First-principles data

* YAlGaN3 (space group Cc): PET-OMat-S (machine-learned potential) G_VRH 69.20 GPa, Hill Young's modulus EH 180.6 GPa, largest normal-mode wavenumber at the simulation cell's Brillouin-zone center 698.7 1/cm, enthalpy of mixing ΔH_mix from the Cmc21 end members YAl2N3 and YGa2N3 -0.477 meV atom⁻¹, Poisson's ratio from the Hill-averaged bulk and shear moduli 0.305, longitudinal wave velocity of the polycrystalline aggregate 7.148 km/s
* ZnPbS2 (space group Cm, no. 8), (010) face, film thickness 3.8 Å: RPBE (remark: doubtful: it includes the strain energy of another functional's geometry) surface energy per unit area -0.07 J m⁻²
* A-type Y2O3, nitrogen atom occupying an oxygen lattice site (N(O)) (6-fold site), 16.7% N doping: DFT-r2SCAN total magnetic moment per cell 1.001 μ_B
* TiMo2HfO8 (space group P2/m, no. 10): DFT-PBEsol ΔEf -2.57 eV atom⁻¹
* LiNbO3-type TiMnO3, neutral manganese-on-titanium antisite defect (Mn(Ti)), 40 atoms per supercell, pure elements as reference: DFT-r2SCAN (remark: doubtful: it includes the strain energy of another functional's geometry) defect formation energy 4.41 eV
* WVCN (space group R3m, no. 160), (11-20) face, film thickness 4.6 Å: PET-MAD-S 1.6 (machine-learned potential) surface energy per unit area 2.71 J m⁻²
* BiIn2Te3 (space group P-3m1, no. 164), (10-10) face, film thickness 11.5 Å: DFT-PBEsol surface energy per unit area 0.35 J m⁻²
* WMoN2 (space group Imm2), (100) surface, 8.5 Å film: DFT-PBE (remark: doubtful: it includes the strain energy of another functional's geometry) surface energy per unit area 1.85 J m⁻²
* Al2Ga3P2As3 (space group R3m, no. 160), (11-20) face, film thickness 6.0 Å: DFT-PBE surface energy per unit area 0.71 J m⁻²
* CsCl (space group Pm-3m, no. 221): DFT-PBE mean high-frequency relative permittivity 2.740, static refractive index n(0) averaged over directions 1.655, signed birefringence (nε − nω) 0.000 [measured: electronic permittivity 2.6, refractive index 1.62 (cubic, single crystal, at 2000 nm, 298 K)]
* TiHfC2 (space group R-3m, no. 166), neutral titanium-on-hafnium antisite defect (Ti(Hf)), 28 atoms per supercell, pure elements as reference: DFT-r2SCAN defect formation energy 0.34 eV
* Cd4S3Se (space group P3m1, no. 156), neutral selenium vacancy defect (v(Se)), 32 atoms per supercell, pure elements as reference: DFT-PBE (remark: doubtful: it includes the strain energy of another functional's geometry) defect formation energy 2.34 eV
* Al2BaTe4 (space group I422, no. 97), (100) face, film thickness 16.9 Å: rev-vdW-DF2 valence band maximum below the vacuum level 5.44 eV
* Ta2O5 (space group Cmmm, no. 65), (010) face, film thickness 13.0 Å: HSE06@PBE theoretical E_gap 2.79 eV [measured: bulk Ta2O5 (Amm2): band gap 4.0 eV (powder, diffuse reflectance)]
* MnP-type PdSi (space group Pnma), (010) surface, 6.9 Å film: DFT-PBEsol mean nearest-neighbour distance 2.374 angstrom, vertical distance between the film's topmost and bottommost nuclei 4.938 angstrom, minimum interatomic distance 2.348 angstrom
* Co6Pd (space group C2/m), (100) surface, 8.4 Å film: MEAM (force field) surface energy per unit area 2.13 J m⁻²
* AlTa (space group P4/mmm, no. 123), neutral tantalum vacancy defect (v(Ta)), 32-site supercell: DFT-PBE average outward movement of the atoms coordinating the defect site -0.029 angstrom, displacement d_max of the most displaced host atom 0.036 angstrom
* HgAg2SiTe4 (space group I-42m, no. 121), (100) face, film thickness 15.7 Å: rev-vdW-DF2 valence band maximum below the vacuum level 5.37 eV
* BiSb3Se4Te2 (space group Pm), sheet, 2 layers: PET-MAD-S 1.6+D3(BJ) (machine-learned potential) cleaving energy 0.34 J m⁻²
* BiSbTe3, neutral antimony vacancy defect (v(Sb)) in a sheet, 20 atoms per supercell, pure elements as reference: SCAN (remark: doubtful: it includes the strain energy of another functional's geometry) defect formation energy 1.55 eV
* Al3Ga (space group C2/m, no. 12): DFT-PBE minimum interatomic distance 2.852 angstrom
* TiHfN (space group Cmmm, no. 65), (010) face, film thickness 11.2 Å: DFT-PBEsol WF 3.64 eV
* NiCoFe2 (space group P4/mmm, no. 123): EAM (force field) (remark: doubtful: it relaxed to a cell whose proportions differ from the given one's by over 8%; without LO-TO splitting) highest-frequency Γ mode without LO–TO splitting 278 1/cm
* LiSiNO (space group Pca21): DFT-PBEsol unit-cell parameter a 5.197 angstrom, unit-cell parameter b 6.367 angstrom, unit cell dimension c 4.750 angstrom [measured: a = 5.199, b = 6.389, c = 4.74 Å (on the paper's own axes)]